First-principles data

Compound & Space group & Case & measured & Theory & Remark & Result \\
\hline
Ga2PAs & P-4m2 & constrained to the In2PAs lattice & - & GFN1-xTB (tight binding) & - & elastic constant C44 27.81 GPa; Hill-averaged Poisson ratio 0.148; longitudinal acoustic velocity (polycrystalline average) 4.057 km/s; transverse sound velocity v_t of the polycrystalline aggregate 2.608 km/s; Debye temperature from elastic constants 283.3 K \\
Pd & Fm-3m & - & C44 71.73 GPa (fcc, single crystal, 300 K, adiabatic) & DFT (PBEsol) & - & elastic constant C44 78.79 GPa \\
MgZn4O5 & I-4m2 & - & - & rigid-ion Morse (force field) & - & elastic constant C44 66.10 GPa \\
Zn2Sc2CP2 & P-6m2 & - & - & PET-OMAD-S (machine-learned potential) & - & elastic constant C44 38.57 GPa \\
Pd2Co5Pt & P3m1 & - & - & MACE-MPA-0 (machine-learned potential) & - & elastic constant C44 42.46 GPa \\
AgSbSn2O6 & R3 & - & - & CHGNet 0.3.0 (machine-learned potential) & - & elastic constant C44 20.90 GPa; Hill-averaged Poisson ratio 0.353; longitudinal acoustic velocity (polycrystalline average) 4.204 km/s; transverse sound velocity v_t of the polycrystalline aggregate 2.004 km/s; Debye temperature from elastic constants 271.5 K \\
PbSi5Ge6 & P3m1 & - & - & PET-OMat-S (machine-learned potential) & - & elastic constant C44 30.93 GPa \\
SiGe & R-3m & constrained to the SiSn lattice & - & MACE-MPA-0 (machine-learned potential) & - & elastic constant C44 20.59 GPa; Hill-averaged Poisson ratio 0.087; longitudinal acoustic velocity (polycrystalline average) 4.359 km/s; transverse sound velocity v_t of the polycrystalline aggregate 2.931 km/s; Debye temperature from elastic constants 317.4 K \\
PdFeHfSi2 & I-4m2 & - & - & PET-OMat-S (machine-learned potential) & - & elastic constant C44 76.78 GPa; Hill-averaged Poisson ratio 0.310; longitudinal acoustic velocity (polycrystalline average) 5.561 km/s; transverse sound velocity v_t of the polycrystalline aggregate 2.919 km/s; Debye temperature from elastic constants 397.4 K \\
HgKNaTe2 & P-4m2 & - & - & DFT (PBEsol) & doubtful & elastic constant C44 1.75 GPa; Hill-averaged Poisson ratio 0.438; longitudinal acoustic velocity (polycrystalline average) 2.434 km/s; transverse sound velocity v_t of the polycrystalline aggregate 0.808 km/s; Debye temperature from elastic constants 82.62 K \\
PbCdSTe & R3m & - & - & PET-OMat-S (machine-learned potential) & - & elastic constant C44 2.63 GPa; Hill-averaged Poisson ratio 0.453; longitudinal acoustic velocity (polycrystalline average) 2.668 km/s; transverse sound velocity v_t of the polycrystalline aggregate 0.784 km/s; Debye temperature from elastic constants 80.24 K \\
CSi5 & P3m1 & - & - & GFN1-xTB (tight binding) & - & elastic constant C44 45.35 GPa; Hill-averaged Poisson ratio 0.293; empirical Vickers hardness estimate 6.675 GPa; longitudinal acoustic velocity (polycrystalline average) 8.091 km/s; transverse sound velocity v_t of the polycrystalline aggregate 4.379 km/s; Debye temperature from elastic constants 552.1 K \\
Co6WTa & P-6m2 & - & - & PET-OMat-S (machine-learned potential) & - & elastic constant C44 108.7 GPa \\
Pb2Mo & P6222 & - & - & r2SCAN meta-GGA & - & elastic constant C44 47.17 GPa; Hill-averaged Poisson ratio 0.307; longitudinal acoustic velocity (polycrystalline average) 3.510 km/s; transverse sound velocity v_t of the polycrystalline aggregate 1.851 km/s; Debye temperature from elastic constants 219.6 K \\
Sn6Cu5Co & P-3m1 & - & - & PET-OMat-S (machine-learned potential) & - & elastic constant C44 43.66 GPa \\
AlB2-type yttrium diboride & P6/mmm & - & - & PET-OMAD-S (machine-learned potential) & - & elastic constant C44 153.9 GPa; Hill-averaged Poisson ratio 0.152; longitudinal acoustic velocity (polycrystalline average) 8.107 km/s; transverse sound velocity v_t of the polycrystalline aggregate 5.195 km/s; Debye temperature from elastic constants 745.6 K \\
Fe3CrO6 & R3 & - & - & rigid-ion Morse (force field) & - & elastic constant C44 122.7 GPa; Hill-averaged Poisson ratio 0.289; longitudinal acoustic velocity (polycrystalline average) 8.367 km/s; transverse sound velocity v_t of the polycrystalline aggregate 4.556 km/s; Debye temperature from elastic constants 712.2 K \\
Ni3Pt3FeMn & P4mm & - & - & SevenNet-l3i5 (machine-learned potential) & - & elastic constant C44 73.86 GPa; Hill-averaged Poisson ratio 0.379; longitudinal acoustic velocity (polycrystalline average) 5.137 km/s; transverse sound velocity v_t of the polycrystalline aggregate 2.269 km/s; Debye temperature from elastic constants 322.5 K \\
In2PAs & P3m1 & - & - & PET-MAD-S 1.6 (machine-learned potential) & - & elastic constant C44 22.98 GPa; Hill-averaged Poisson ratio 0.301; empirical Vickers hardness estimate 4.184 GPa; longitudinal acoustic velocity (polycrystalline average) 4.349 km/s; transverse sound velocity v_t of the polycrystalline aggregate 2.319 km/s; Debye temperature from elastic constants 257.0 K \\
CsCl-type thallium iodide & Pm-3m & - & TlI (Cmcm): Debye temperature 103 K (polycrystal, calorimetric, specific heat at 1.7-20 K) & r2SCAN meta-GGA & - & elastic constant C44 6.65 GPa; Hill-averaged Poisson ratio 0.312; longitudinal acoustic velocity (polycrystalline average) 2.096 km/s; transverse sound velocity v_t of the polycrystalline aggregate 1.095 km/s; Debye temperature from elastic constants 108.3 K \\
rutile tin dioxide & P42/mnm & - & C44 103.1 GPa (single crystal, 300 K), Poisson's ratio 0.291 (polycrystal, 293 K), longitudinal speed of sound 7.046 km/s (single crystal, Voigt-Reuss-Hill average of ultrasonic elastic constants), transverse speed of sound 3.4 km/s (cassiterite, mean value for mineral), Debye temperature 563 K (rutile) & MACE-MPA-0 (machine-learned potential) & - & elastic constant C44 86.03 GPa; Hill-averaged Poisson ratio 0.290; longitudinal acoustic velocity (polycrystalline average) 6.559 km/s; transverse sound velocity v_t of the polycrystalline aggregate 3.564 km/s; Debye temperature from elastic constants 509.6 K \\
TlCN2 & P63/mmc & - & - & PET-OMAD-S (machine-learned potential) & - & elastic constant C44 12.55 GPa \\
beta-cobalt aluminide & - & - & Debye temperature 630 K (calorimetric, adiabatic low-temperature calorimetry) & DFT-LDA & - & elastic constant C44 158.7 GPa; Hill-averaged Poisson ratio 0.254; longitudinal acoustic velocity (polycrystalline average) 7.585 km/s; transverse sound velocity v_t of the polycrystalline aggregate 4.355 km/s; Debye temperature from elastic constants 648.1 K \\
In3Sc4N7 & R3m & - & - & PET-OMAD-S (machine-learned potential) & - & elastic constant C44 97.90 GPa; Hill-averaged Poisson ratio 0.246; longitudinal acoustic velocity (polycrystalline average) 7.379 km/s; transverse sound velocity v_t of the polycrystalline aggregate 4.283 km/s; Debye temperature from elastic constants 622.6 K \\
In3GaN4 & R3m & - & - & GFN1-xTB (tight binding) & - & elastic constant C44 31.84 GPa; Hill-averaged Poisson ratio 0.316; empirical Vickers hardness estimate 5.114 GPa; longitudinal acoustic velocity (polycrystalline average) 4.557 km/s; transverse sound velocity v_t of the polycrystalline aggregate 2.364 km/s; Debye temperature from elastic constants 311.9 K \\
Hg5SeTe4 & R3m & - & - & Stillinger-Weber (force field) & - & elastic constant C44 13.57 GPa; Hill-averaged Poisson ratio 0.346; longitudinal acoustic velocity (polycrystalline average) 2.807 km/s; transverse sound velocity v_t of the polycrystalline aggregate 1.361 km/s; Debye temperature from elastic constants 142.7 K \\
Cd3Be3S4Se2 & P3m1 & - & - & PET-OMAD-S (machine-learned potential) & - & elastic constant C44 20.58 GPa \\
V2SrAs2 & P-3m1 & - & - & MACE-MPA-0 (machine-learned potential) & - & elastic constant C44 10.00 GPa; Hill-averaged Poisson ratio 0.390; longitudinal acoustic velocity (polycrystalline average) 3.951 km/s; transverse sound velocity v_t of the polycrystalline aggregate 1.680 km/s; Debye temperature from elastic constants 203.0 K \\
Bi3InSe3Te3 & R3m & - & - & PET-OMat-S+D3(BJ) (machine-learned potential) & - & elastic constant C44 9.53 GPa; Hill-averaged Poisson ratio 0.350 \\
ZnIn2GeO6 & P-6m2 & - & - & MACE-MPA-0 (machine-learned potential) & - & elastic constant C44 56.54 GPa; Hill-averaged Poisson ratio 0.342; longitudinal acoustic velocity (polycrystalline average) 5.205 km/s; transverse sound velocity v_t of the polycrystalline aggregate 2.549 km/s; Debye temperature from elastic constants 367.3 K \\
Al2GaInSb4 & R3m & - & - & SevenNet-l3i5 (machine-learned potential) & - & elastic constant C44 13.70 GPa \\
fcc ruthenium & - & - & Ru (P63/mmc): longitudinal speed of sound 6530 m/s, transverse speed of sound 3.93 km/s (single crystal, 295 K), Debye temperature 600 K (0 K); Ru (hcp, P63/mmc): Poisson's ratio 0.25 (298 K, annealed) & DFT-LDA & - & elastic constant C44 277.2 GPa; Hill-averaged Poisson ratio 0.252; longitudinal acoustic velocity (polycrystalline average) 7.054 km/s; transverse sound velocity v_t of the polycrystalline aggregate 4.059 km/s; Debye temperature from elastic constants 569.5 K \\